DFT results

[DFT-PBE] gallium antimonide, thin (110)-oriented layer, ~11 Å thick, outermost Sb replaced by As: ionization potential = 4.62 eV
[DFT-PBE] (0001) alpha-gallium oxide surface, film 4.5 angstroms in thickness: ionization potential = 6.25 eV
[DFT-PBE] (001) WTiO₄ surface (P2₁/c, #14), film 9.8 angstroms in thickness: ionization potential = 4.76 eV
[HSE06@PBE] In₆Se₅S (Cm, #8), ultrathin sheet, 2-layer-thick film (remark: doubtful): ionization potential = 6.13 eV
[DFT-r2SCAN] (112̄0) Li₂CdZnP₂ surface (R3m, #160), film 8.4 angstroms in thickness: ionization potential = 4.39 eV
[PBEsol+D3] (111) antifluorite lithium oxide surface, film 13.4 angstroms in thickness: ionization potential = 3.94 eV
[optB88-vdW] NaS2 (I-42d), (110) surface, 6.9 Å film: ionization potential = 5.30 eV
[DFT-PBE] (112̄0) InGaAlN₃ surface (P3m1, #156), film 8.2 angstroms in thickness: ionization potential = 5.22 eV
[SCAN] (001) rock salt lead selenide surface, film 12.4 angstroms in thickness: ionization potential = 4.73 eV
[PBE+D3(BJ)] 1T-SnSSe, ultrathin sheet, 4-layer-thick film (remark: doubtful): ionization potential = 5.46 eV
[DFT-r2SCAN] (001) ordered Sn₀.₅Ge₀.₅O₂ surface (P2/c, #13), film 7.6 angstroms in thickness: ionization potential = 7.69 eV
[DFT (LDA)] InGaAs2 (P3m1), (11-20) surface, 4.2 Å film: ionization potential = 5.51 eV
[rVV10] ordered GaSe₀.₇₅S₀.₂₅ (Cm, #8), ultrathin sheet, layer number N = 1 (remark: doubtful): ionization potential = 5.96 eV
[DFT-PBE] (112̄0) ordered Rb₀.₅K₀.₅Cl surface (R3̄m, #166), film 4.5 angstroms in thickness: ionization potential = 5.73 eV
[r2SCAN+rVV10] (112̄0) ordered In₀.₅Ga₀.₅Sb surface (P3m1, #156), film 8.9 angstroms in thickness: ionization potential = 4.97 eV
[DFT-r2SCAN] (100) ZrGe₂SiO₈ surface (Cmmm, #65), film 9.3 angstroms in thickness: ionization potential = 7.15 eV
[PBE0@PBE] ZrO2 (Pca21), (100) surface, 10.5 Å film: ionization potential = 8.92 eV
[WC] (112̄0) Al₃NPAs surface (P3m1, #156), film 5.5 angstroms in thickness: ionization potential = 5.10 eV
[r2SCAN+rVV10] (010) LiPbOI surface (C2/m, #12), film 8.1 angstroms in thickness: ionization potential = 5.61 eV
[DFT (LDA)] Ga2NAs (P3m1), (11-20) surface, 7.1 Å film: ionization potential = 5.12 eV
[PBE+D3(BJ)] rhombohedral bismuth selenide (R3̄m, #166), ultrathin sheet, 2-layer-thick film: ionization potential = 5.58 eV
[r2SCAN+rVV10] 3R-molybdenum disulfide (R3m, #160), ultrathin sheet, 2-layer-thick film (remark: doubtful): ionization potential = 5.54 eV [measured: MoS2 (2H monolayer, P63/mmc): ionisation energy 6.02 eV (monolayer, UPS)]
[PBE0@PBE] (112̄0) hexagonal cadmium sulfide surface, film 4.2 angstroms in thickness: ionization potential = 7.22 eV [measured: CdS (P63mc): ionisation energy 7.21 eV]
[revPBE] (100) GaAl₄P₃As₂ surface (Imm2, #44), film 7.9 angstroms in thickness: ionization potential = 5.46 eV